| Formula | Space group | System | Method | Remark | Result | measured |
|---|---|---|---|---|---|---|
| KW$_7$Si$_6$N$_{18}$ | #12 | - | r²SCAN | - | bulk modulus 115 GPa | - |
| Bi2(SO4)2(S2O3) | Cc | - | r²SCAN | - | heat of formation -1.32 eV atom⁻¹ | - |
| LiLa$_2$VO$_6$ | #148 | - | HSE06 | - | theoretical bandgap energy 3.25 eV | - |
| Mo$_2$COS | #63 | (111)-oriented surface | r²SCAN | perhaps lowered by a distortion | specific surface energy 0.09 J m⁻² | - |
| BiSn$_4$V$_{15}$O$_{48}$ | #1 | - | r²SCAN | - | volume 14.9 Å³/atom | - |
| CsInTe$_2$ | #15 | - | r2SCAN+rVV10 | - | shear elastic modulus 6 GPa; Young's modulus (Y) 16 GPa | - |
| Ga6Te5Se | Cmc21 | - | r2SCAN+rVV10 | - | volume 29.4 Å³/atom | - |
| Sr$_8$Al$_{12}$SnO$_{24}$ | #221 | (221)-oriented surface | r²SCAN | may be polar | specific surface energy 1.19 J m⁻² | - |
| Zr9O2N4 | P-3c1 | (11-23) surface | r²SCAN | - | electron work function 3.59 eV | - |
| CaWO4 | P2/c | - | r²SCAN | - | bulk modulus 84 GPa | CaWO4 (tetragonal, I41/a): bulk modulus = 80.54 GPa (293 K, Hill average of measured adiabatic single-crystal elastic constants) |
| LiScTe$_2$ | #166 | - | r2SCAN+rVV10 | - | mass per unit volume 4.95 g cm⁻³; energy relative to competing phases 16 meV atom⁻¹; E$_{coh}$ per atom 4.09 eV atom⁻¹ | - |
| FePd6Cu | Fm-3m | (100) surface | r²SCAN | - | specific surface energy 1.74 J m⁻² | - |
| Cd$_2$PCl | #122 | - | HSE06+D3 | - | theoretical bandgap energy 1.98 eV | - |
| Na$_2$LiYIn$_2$S$_6$ | #12 | - | r²SCAN | - | bulk modulus 51 GPa | - |
| Li$_2$HgS$_2$ | #12 | - | r2SCAN+rVV10 | - | heat of formation -0.98 eV atom⁻¹ | - |
| Zr5Te4 | I4/m | (120) surface | r²SCAN | - | specific surface energy 0.63 J m⁻² | - |
| LaBN2 | P-1 | neutral B vacancy | r²SCAN | - | change in net magnetic moment per vacancy 1 μ_B | - |
| bismuth arsenide | #160 | - | r2SCAN+rVV10 | - | heat of formation -0.05 eV atom⁻¹ | - |
| Mn$_4$Al$_5$Pb | #129 | - | r²SCAN | - | highest magnetic moment on any atom 3.13 μ_B; μ_0M_s 0.00 T; spin polarization ratio at the Fermi energy (absolute value) 0.00 %; min(E$_{non}$-FM) − E$_{FM}$ -28 meV per magnetic atom | - |
| Mn$_2$Ru$_3$Si | #71 | (121)-oriented surface | r²SCAN | - | specific surface energy 2.67 J m⁻² | - |
| MoSeS | P-6m2 | - | HSE06 | - | theoretical smallest direct gap 1.00 eV; theoretical band-gap energy (incl. SOC) 0.85 eV | MoSeS (P3m1): optical gap = 1.78 eV (film, 1 layer, 0 K, photoluminescence of the neutral exciton) |
| CsSrHf$_6$N$_9$ | #5 | - | r²SCAN | - | net spin moment 0.00 μ_B/atom | - |
| Cs5BiHfO3 | P21/m | - | r2SCAN+rVV10 | - | bulk modulus 21 GPa | - |
| NdTbGaAlO$_6$ | #4 | - | HSE06 | 4f moments left out | net spin moment 0.00 μ_B/atom | - |